GGA-PBEsol run on Ge2 Ru1 Y3 Zn3 (#189) finished: formation energy = -0.6 eV/atom
GGA-PBEsol run on Ca1 Pb3 (#221), under biaxial strain of -1% in the (001) plane (remark: doubtful) finished: density of states within about 0.2 eV of the Fermi level = 0.480 states/eV per atom, mean Fermi velocity = 5.000 10⁵ m/s
MACE-MPA-0 (machine-learned potential) run on Fe2 Pt7 (#162), uniaxially strained by +0.5% along [0001] finished: energy relative to the unstrained cell = 0.317 meV/atom, uniaxial stress, positive in tension = 1.345 GPa
GGA-PBEsol run on Mo1 O8 V2 (#35), uniaxially strained by +1.5% along [100] finished: volume = 13 Å³/atom [lab value: unstrained Mo1 O8 V2 (Cmm2): volume 13.18 Å³/atom (diffraction)]
r²SCAN run on Cu3 Sr1 (#166) finished: density of states within about 0.2 eV of the Fermi level = 0.355 states/eV per atom, mean Fermi velocity = 6.734 10⁵ m/s
HSE run on Al4 Ca2 Cu1 Pt1 (#38), lattice fixed to that of Ba2PtCuAl4 finished: density of states within about 0.2 eV of the Fermi level = 0.408 states/eV per atom
rVV10 run on C20H14F4O4 (P-1) finished: lowest optical phonon at the zone centre (negative if imaginary) = 34.39 cm⁻¹
r²SCAN run on Pb3 S4 Zn1 (#25) finished: density = 6.628 g/cm³, mean distance to the nearest neighbour = 2.589 Å, lattice constant a = 4.117 Å, lattice constant b = 11.38 Å, lattice constant c = 4.358 Å, mean distance from the Zn site to its 4 nearest neighbours = 2.428 Å
GW (G0W0 from HSE06) run on Na1 S2 Sc1 (#166), uniaxially strained by +1.5% along [11-20] finished: calculated smallest direct gap = 4.687 eV
GGA-PBEsol run on monoclinic WO3 (P21/c), +0.5% biaxial strain in the (010) plane (remark: doubtful) finished: hole mass (harmonic mean over directions) = 1.909 m_e
r2SCAN+rVV10 run on elemental chlorine (#61) (remark: doubtful: it relaxed to a cell whose proportions differ from the given one's by over 8%) finished: hole mass (harmonic mean over directions) = 2.632 m_e
HSE06+D3 run on As2O3 (R3m), -1% uniaxial strain along [1-100] finished: lattice constant a = 5.265 Å, density = 3.570 g/cm³, mean distance to the nearest neighbour = 1.791 Å, shortest distance from As to its first shell of neighbours = 1.790 Å, longest distance from As to its first shell of neighbours = 1.795 Å, mean transverse strain = 0.338 % [lab value: unstrained As2O3 (arsenolite, Fd-3m): density 3.87 g/cm³ (298 K, X-ray density)]
PET-OMAD-S (machine-learned potential) run on Al3 As6 B1 Ga2 (#8) finished: bulk modulus = 72 GPa
rVV10 run on C6H6N2O4Se (Cc) finished: lowest optical phonon at the zone centre (negative if imaginary) = 29.97 cm⁻¹
GGA-PBEsol run on trigonal barium silicide, uniaxially strained by +1.6% along [11-20] finished: volume = 25 Å³/atom [lab value: unstrained BaSi2 (P-3m1): volume 25.20 Å³/atom (diffraction)]
HSE run on Al2 Mg1 P2 (#194) (remark: doubtful: it includes the strain energy of another functional's geometry) finished: formation energy = -0.6 eV/atom
r²SCAN run on Hg3 Se1 Sn1 Te3 (#160) finished: formation energy = -0.1 eV/atom
MACE-MPA-0+D3(BJ) (machine-learned potential) run on Ni1 O6 Sr1 Te1 (#149) (remark: without LO-TO splitting) finished: highest zone-center phonon = 653 cm-1
HISS run on Al1 Gd1 Pd1 (#189) finished: density of states within about 0.2 eV of the Fermi level = 0.523 states/eV per atom, spin polarisation near the Fermi level = 6.62 %, largest spin moment on one atom = 7.175 μB
rVV10 run on SbSe2 (C2/m) finished: volume = 29 Å³/atom
r²SCAN run on In2 O4 Si1 Zn1 (#12) finished: mean distance from the In site to its 2 nearest neighbours = 2.266 Å
HSE run on Co1 Pd2 Pt1 Te6 (#148) finished: volume = 23 Å³/atom
MACE-MPA-0 (machine-learned potential) run on NbRuCo4 (F-43m) finished: shear modulus (Hill average) = 95.99 GPa, Young's modulus (Hill average) = 252.8 GPa, elastic constant C11 = 357.0 GPa, elastic constant C12 = 166.4 GPa, elastic constant C44 = 96.45 GPa, Poisson's ratio (Hill average) = 0.317
vdW-DF-cx run on Ba3 N3 V1 (#63), lattice fixed to that of Sr3VN3 finished: calculated band gap = 0.0 eV